Formula	Space group	System	Functional	Result	expt.
Na6Pt3H10	I4/mmm	-	r2SCAN meta-GGA	density 4.52 g/cm3; energy relative to competing phases 30 meV atom⁻¹; cohesive energy 2.87 eV atom⁻¹	-
Sr4Fe3HfO12	R-3	-	r2SCAN+U	cell volume per atom 12.1 Å3/atom	-
PtClF	P21	-	r2SCAN+rVV10	cell volume per atom 18.4 Å3/atom	-
PrCo4B3	P4/nbm	-	DFT (PBE)	cell volume per atom 11.4 Å3/atom	-
EuMg(SO4)2	P-3	-	r2SCAN meta-GGA	ΔE_f -2.23 eV atom⁻¹	-
Ba3Al5	R-3m	-	r2SCAN meta-GGA	density 3.90 g/cm3; energy relative to competing phases 19 meV atom⁻¹; cohesive energy 3.29 eV atom⁻¹; DOS at E_F 0.34 per eV per atom	-
Nb3B	Pm-3n	-	r2SCAN meta-GGA	density 7.93 g/cm3; energy relative to competing phases 639 meV atom⁻¹; cohesive energy 6.18 eV atom⁻¹; DOS at E_F 1.25 per eV per atom	-
Sr3Pb2Mn5O15	R-3m	-	r2SCAN+U	calculated direct gap E_g^dir 1.82 eV	-
LiReO4	R-3m	-	DFT (PBE)	net magnetization 0.00 μB/atom	-
ScPtSi	I41md	-	r2SCAN meta-GGA	ΔE_f -1.11 eV atom⁻¹	-
LuAuGe	P63mc	-	DFT (PBE)	ΔE_f -0.75 eV atom⁻¹	-
Ag3SrTa3O10	Fmm2	-	DFT (PBE)	density 7.67 g/cm3; energy relative to competing phases 49 meV atom⁻¹; cohesive energy 5.98 eV atom⁻¹	-
CsAsF4	C2	-	r2SCAN+rVV10	cell volume per atom 20.4 Å3/atom	CsAsF4 (P21): volume = 21.10 Å³/atom (diffraction)
BaAl2Te4	Ama2	-	r2SCAN+rVV10	net magnetization 0.00 μB/atom	-
Cr2F5	Imma	-	DFT (PBE)	maximum magnetic moment on an individual atom 2.74 μB; μ_0M_s 0.00 T; energy gain of the FM state over the most stable alternative spin configuration -134 meV per magnetic atom	Cr2F5 (C2/c): ordered moment = 2.66 μB (for Cr, 2 K, neutron powder diffraction)
CsCuCl5	C2/c	-	DFT (PBE)	maximum magnetic moment on an individual atom 0.51 μB; μ_0M_s 0.05 T; energy gain of the FM state over the most stable alternative spin configuration 0.0 meV per magnetic atom	-
ScTiCo2H6	Amm2	-	r2SCAN meta-GGA	density 4.88 g/cm3; energy relative to competing phases 29 meV atom⁻¹; cohesive energy 3.62 eV atom⁻¹; DOS at E_F 0.14 per eV per atom	-
K2MnPdF6	I4/mmm	-	r2SCAN+U	cell volume per atom 15.1 Å3/atom	-
RbTlTe	P31m	-	HSE06 hybrid DFT	calculated band-gap energy 1.14 eV	-
CaScPd6Ge	R-3m	no spin	r2SCAN meta-GGA	calculated band-gap energy 0.00 eV	-
Al3PS3	Cm	-	r2SCAN+rVV10	net magnetization 0.00 μB/atom	-
CsCl-type TlI	Pm-3m	-	HSE06 hybrid DFT	calculated band-gap energy 2.21 eV	TlI (Cmcm): band gap = 2.87 eV (single crystal, 2 K, polarised reflectance)
Mn6FeGe2	P42/mnm	-	r2SCAN meta-GGA	cell volume per atom 13.7 Å3/atom	-
BiTh2O2	I4/mmm	-	HSE06 hybrid DFT	maximum magnetic moment on an individual atom 0.11 μB; μ_0M_s 0.11 T	-